* Ga2PdLi (space group Fm-3m, No. 225): PBE density of states within about 0.2 eV of the Fermi level 0.261 states/eV per atom, mean Fermi velocity 10.06 10⁵ m/s
* InTi (space group R-3m, No. 166): PBE density 6.715 g/cm³, mean distance to the nearest neighbour 3.009 Å, lattice constant a 3.098 Å, lattice constant c 14.52 Å, mean distance from the In site to its 12 nearest neighbours 3.054 Å
* Ca2BaPAs (space group P4mm, No. 99): PBE elastic constant C33 39.27 GPa, elastic constant C44 3.85 GPa, Poisson's ratio (Hill average) 0.350, longitudinal speed of sound in a polycrystal 3.710 km/s, transverse speed of sound in a polycrystal 1.782 km/s, elastic Debye temperature 179.4 K
* ordered GeS0.5Te0.5 (space group Pm, No. 6): PET-OMAD-S (machine-learned potential) volume 24 Å³/atom
* Ni2Cu5 (space group R-3m), -1.2% biaxial strain in the (0001) plane: SevenNet-0 (machine-learned potential) volume 11 Å³/atom
* ordered Cd0.5Zn0.5SnO3 (space group R3, No. 146): SevenNet-0 (machine-learned potential) lowest optical phonon at the zone centre (negative if imaginary) 98.36 cm⁻¹
* NiFe2 (space group Fd-3m, No. 227): PBE density of states within about 0.2 eV of the Fermi level 0.832 states/eV per atom, largest spin moment on one atom 2.127 μB
* AgKTe (space group P4/nmm, No. 129): PBEsol hole mass (harmonic mean over directions) 0.296 m_e, shear modulus (Hill average) 11.96 GPa, Young's modulus (Hill average) 31.13 GPa, elastic constant C11 52.58 GPa, elastic constant C12 8.19 GPa
* AgKBr2 (space group P-3m1, No. 164): HSE06@PBE calculated band gap 3.6 eV
* olivine lithium iron phosphate, biaxial ε∥ = -0.8%, (100) plane: PBE (remark: not the ground state) longest distance from Fe to its first shell of neighbours 2.259 Å, strain normal to the (100) plane 0.742 %
* ordered HgS0.5Se0.5 (space group P3m1, No. 156): Stillinger-Weber (force field) shear modulus (Hill average) 21.30 GPa, Young's modulus (Hill average) 57.09 GPa, elastic constant C11 89.76 GPa, elastic constant C12 46.86 GPa, elastic constant C13 42.13 GPa, elastic constant C33 93.58 GPa
* MnLaSi2 (space group Cmcm, No. 63), biaxial ε∥ = -1%, (010) plane: PBE density of states within about 0.2 eV of the Fermi level 0.329 states/eV per atom, spin polarisation near the Fermi level -13.31 %, largest spin moment on one atom 2.152 μB; vs observed: unstrained MnLaSi2 (TbFeSi2 type, Cmcm): ordered moment 2.07 μB (for Mn, neutron diffraction)
* AlIn4N2As3 (space group R3m, No. 160): PET-OMAD-S (machine-learned potential) volume 22 Å³/atom
* tetragonal germanium disulfide (space group I-42d, No. 122): PBE+D3(BJ) volume 23 Å³/atom; vs observed: volume 22.88 Å³/atom (diffraction)
* Al3Fe3Te4O4 (space group R3m, No. 160): PBE net magnetic moment 0.7 μB/atom
* ordered Sr0.5Ca0.5 (space group P4/mmm, No. 123): PBEsol formation energy 0.0 eV/atom